Computed values

Fe4 Mn3 in I4/mmm, (001) surface plane, d$_{slab}$ = 9.8 Å | PET-OMat-S (machine-learned potential) | surface energy: 2.32 J/m2
cesium nitrite in P3$_1$21 | PBEsol | calculated widest gap near the Fermi level: 2.313 eV | calculated gap between filled and empty levels: 2.313 eV
Cr1 Eu1 O3, (001) thin film, ~8 Å thick, outermost O replaced by Se | HSE06 | magnetic moment: 1.80 μB/atom
D03 Fe$_3$Ga | PBEsol | lattice constant a: 5.665 Å [measured: a = 5.812 Å]